Calculated properties

- lautite (CuAsS): PET-MAD-S 1.6 (machine-learned potential) volume 19.3 Å³ per atom; vs experiment: volume = 19.35 Å³/atom (298 K, diffraction)
- HgZnS2O8 [Pm]: SevenNet-l3i5 (machine-learned potential) volume 12.8 Å³ per atom
- GaAlPAs [Cm]: GFN1-xTB (tight binding) volume 22.2 Å³ per atom
- Cs₂Tl₂BrCl₅ [I4mm]: DFT (PBEsol) volume 34.6 Å³ per atom
- In3PAs2 [Imm2]: PET-OMat-S (machine-learned potential) volume 28.5 Å³ per atom
- TiVSi₄ [Amm2]: DFT (PBEsol) volume 13.3 Å³ per atom
- Sr₂ZrNbO₆ [P4/m]: DFT (PBEsol) volume 13.3 Å³ per atom
- CdSnPAs [R3m]: DFT (PBEsol) volume 26.7 Å³ per atom
- Hf₂ReZn [Fm3̄m]: DFT (PBEsol) volume 17.3 Å³ per atom
- InAl₄Sb₅ [R3m]: DFT (PBE) volume 31.4 Å³ per atom
- NiSi2 [I4/mcm]: r2SCAN meta-GGA volume 12.2 Å³ per atom; vs experiment: NiSi2 (Fm-3m): volume = 13.17 Å³/atom (diffraction)
- Te-I: r2SCAN meta-GGA volume 36.2 Å³ per atom; vs experiment: volume = 33.94 Å³/atom (diffraction)
- HgZn₃Se₄ [Cm]: PET-MAD-S 1.6 (machine-learned potential) volume 24.4 Å³ per atom
- PtNi₂ [Immm]: MEAM (force field) volume 12.3 Å³ per atom
- In₄SbAs₃ [P4̄3m]: PET-OMat-S (machine-learned potential) volume 31.4 Å³ per atom
- SnGe₃ [C2/m]: DFT (PBEsol) volume 25.7 Å³ per atom
- MnFe₂Ni [P4mm]: SevenNet-l3i5 (machine-learned potential) volume 11.3 Å³ per atom
- BaNbSbO₆ [P312]: revPBE volume 16.7 Å³ per atom
- TiTe₂ [Fd3̄m]: PET-OMat-S (machine-learned potential) volume 27.7 Å³ per atom; vs experiment: TiTe2 (P-3m1): volume = 26.76 Å³/atom (diffraction)
- Na₂FeZnAs₂ [P4̄m2]: MACE-MPA-0 (machine-learned potential) (remark: not the ground state) volume 19.3 Å³ per atom
- 3R-MoTe₂ [R3m]: rVV10 volume 26.7 Å³ per atom; vs experiment: MoTe2 (P63/mmc): volume = 24.96 Å³/atom (diffraction)
- Zr3Cu4Pb2 [P-62m]: DFT (PBEsol) volume 17.9 Å³ per atom
- In₄GaAs₃Sb₂ [Cm]: rev-vdW-DF2 volume 31.0 Å³ per atom
- HfTa₂C₃ [P3̄m1]: DFT (PBEsol) volume 11.3 Å³ per atom
- W₂GeSi₃ [Cmmm]: DFT (PBEsol) volume 13.7 Å³ per atom
- Cu₂InAlO₄ [P3̄m1]: MACE-MPA-0 (machine-learned potential) volume 12.3 Å³ per atom
- PtPdGeSi [P2₁/m]: DFT (PBEsol) volume 15.4 Å³ per atom
- TaVN₂ [P3m1]: DFT (PBEsol) volume 11.6 Å³ per atom
- Ba2OS [R-3m]: DFT (PBEsol) volume 25.9 Å³ per atom
- Cs₂AgInClF₅ [I4mm]: r2SCAN meta-GGA volume 20.6 Å³ per atom
- CuAl5 [Cmmm]: EAM (force field) volume 14.4 Å³ per atom
- ScGaO₃ [R3̄]: MACE-MPA-0+D3(BJ) (machine-learned potential) volume 11.6 Å³ per atom